Simulation summary

CaYAgAl (space group F-43m), (110) surface, 12.8 Å film; DFT-HSE06; work function: 3.38 eV
Mo2Ru3Ni(11-20) (space group #187), film thickness 4.1 Å; DFT-r2SCAN (remark: doubtful); work function: 4.08 eV
Ta5Mo(100) (space group #12), film thickness 14.7 Å; DFT-HSE06; work function: 3.76 eV
Ta2V2C3(001) (space group #12), film thickness 14.9 Å; OFR2; work function: 3.75 eV
LaPdGaAl2, (100) surface slab, ~9 Å slab cut parallel to the {100} planes of the tetragonal parent structure; DFT-HSE06; work function: 3.87 eV
NbSn2 (space group I4/mmm), (100) surface, 7.3 Å film; DFT-HSE06; work function: 4.31 eV
LaRu (space group P63/mmc), (11-20) surface, 4.9 Å film; SOGGA; work function: 2.13 eV
LaYSbO2(100) (space group #107), film thickness 5.9 Å; DFT-HSE06; work function: 3.03 eV
tin sesquiselenide(10-11) (space group #167), film thickness 8.7 Å; vdW-DF2; work function: 5.40 eV
InCrS3, substitutional P impurity at the S site (next to 1 Cr and 2 In) in a sheet, 1 of 12 replaced; MS0 (remark: doubtful); work function: 6.15 eV
Ca2PbBr6, substitutional S impurity at the Br site (next to 1 Ca and 2 Pb) in a sheet, 1 of 18 replaced; DFT-PBEsol; work function: 6.55 eV
In3Se4, Pb substituting for In (6-fold site) in a sheet, 1 in 12; DFT-r2SCAN; work function: 5.12 eV
Nb2RhS6 (space group #12), isolated sheet, layer count 1; rVV10 (remark: doubtful); work function: 6.08 eV
Y4AgZn(110) (space group #123), film thickness 7.5 Å; DFT-r2SCAN; work function: 3.01 eV
Ta3Pt4(110) (space group #139), film thickness 4.7 Å; DFT-PBEsol; work function: 4.71 eV
Y2Ta2C3(001) (space group #12), film thickness 16.3 Å; r²SCAN+D3(BJ); work function: 3.90 eV
iridium monosilicide(100) (space group #14), film thickness 8.4 Å; DFT-PBEsol; work function: 5.02 eV; vs measured: IrSi (Pnma): work function = 5.08 eV (photoemission in UHV)
Ti2CrIr(110) (space group #225), film thickness 4.3 Å; r²SCAN+rVV10; work function: 4.45 eV
TiIrAu, (100) film, about 13 Å thick (on the ordered crystal's own axes), with Pt for the outermost Au; DFT-PBEsol; work function: 4.85 eV
BaPtZn3 (space group I4mm), (100) surface, 6.6 Å film; DFT-PBEsol; work function: 3.36 eV
HfNbCSn(11-20) (space group #164), film thickness 8.2 Å; r²SCAN+SOC; work function: 3.80 eV
HfRuSb (space group F-43m), (110) surface, 13.2 Å film; HISS; work function: 4.04 eV
AgCuSb(100) (space group #129), film thickness 12.5 Å; vdW-DF3-opt2; work function: 4.84 eV
RhPd4(10-11) (space group #166), film thickness 9.4 Å; r²SCAN+rVV10; work function: 4.99 eV